Simulation summary

r2SCAN predicts that Ti4Sn2C3 (space group R-3m, #166) has a volume of 14 Å³ per atom. r2SCAN predicts that Y7InN7 (space group P4/mmm, #123) has a volume of 15 Å³ per atom. r2SCAN+rVV10 predicts that Li7Be4Mo9Si14N36 (space group Cm) has a volume of 10 Å³ per atom. r2SCAN+U gives GdYBi22Cu8O48 (space group P1, #1) a volume of 15 Å³ per atom. r2SCAN predicts that Mg3W2O10 (space group Pbcn, #60) has a volume of 11 Å³ per atom. HSE06 gives V2O5 (vanadium pentoxide) (space group Pnma, #62) a volume of 15 Å³ per atom. Experimentally, V2O5 (Pmmn) has a volume of 12.80 Å³/atom (292 K, diffraction). r2SCAN+rVV10 predicts that Y3AgSiSe7 (space group P6_3, #173) has a volume of 23 Å³ per atom. r2SCAN+rVV10 gives CsNaLu2Te4 (space group Cmcm, #63) a volume of 34 Å³ per atom. r2SCAN+rVV10 predicts that BaThSbS (space group P4/nmm) has a volume of 32 Å³ per atom. r2SCAN+rVV10 gives GaTaW8Se3S15 (space group P3m1, #156) a volume of 21 Å³ per atom. r2SCAN predicts that LiPd2Al (space group Fm-3m, #225) has a volume of 13 Å³ per atom. r2SCAN gives Ag3V4S8 (space group Cm, #8) a volume of 19 Å³ per atom. r2SCAN+rVV10 predicts that SrTh2N3F (space group R-3m, #166) has a volume of 17 Å³ per atom. PBEsol predicts that Sc2CF (space group I4_1/amd, #141) has a volume of 12 Å³ per atom. r2SCAN+rVV10 predicts that Be2TeSe (space group Pmc2_1, #26) has a volume of 20 Å³ per atom. r2SCAN gives Ti2Os3Al (space group P-3m1) a volume of 14 Å³ per atom. r2SCAN predicts that BaPdS (space group Immm, #71) has a volume of 29 Å³ per atom. r2SCAN predicts that NaAg3O4 (space group P2_1/c, #14) has a volume of 13 Å³ per atom. r2SCAN gives NdCuS2 (space group P2_1/c, #14) a volume of 20 Å³ per atom. When it is measured, the volume is 19.83 Å³/atom (diffraction). r2SCAN gives Ba6Mg21Al2 (space group I4/mmm, #139) a volume of 29 Å³ per atom. r2SCAN predicts that NbAu3 (space group I4/mmm, #139) has a volume of 17 Å³ per atom. r2SCAN+D4 predicts that Ag5Al3F14 (space group P4/mnc) has a volume of 12 Å³ per atom. r2SCAN predicts that TaRh (space group P4/mmm, #123) has a volume of 16 Å³ per atom. r2SCAN+rVV10 gives Mg2SnTe2I2 (space group R-3m, #166) a volume of 32 Å³ per atom. r2SCAN gives NiZr2Te4 (space group P-1, #2) a volume of 30 Å³ per atom. r2SCAN gives alpha-trisodium phosphate a volume of 12 Å³ per atom. r2SCAN+rVV10 gives In6Al6SbAs11 (space group P2221) a volume of 26 Å³ per atom. r2SCAN predicts that TlSr2MoReTcO12 (space group C2/c, #15) has a volume of 16 Å³ per atom. r2SCAN predicts that Pt4Cu2ZnAl (space group P4/mmm, #123) has a volume of 14 Å³ per atom. HSE06 gives Ba4Pd2SnO8 (space group Immm) a volume of 16 Å³ per atom. r2SCAN+rVV10 gives NiAsSe (space group Pmn2_1, #31) a volume of 17 Å³ per atom. In the lab, NiAsSe (P213) shows a volume of 16.66 Å³/atom (diffraction). r2SCAN+rVV10 predicts that AlAs (aluminum arsenide) (space group Pbca, #61) has a volume of 24 Å³ per atom. Measurements on AlAs (F-43m) find a volume of 22.67 Å³/atom (diffraction).